compound; space group; system; functional; atomic volume [Å^3/atom]; experiment
Mo3Te4; R-3, #148; +2% strain applied along the [0001] axis; PET-MAD-S 1.6 (machine-learned potential); 26.4; unstrained Mo3Te4 (R-3): volume 24.94 Å³/atom (293 K, diffraction)
Pt2In; P63/mmc, #194; (0001) in-plane biaxial strain of +2%; WC; 17.4; -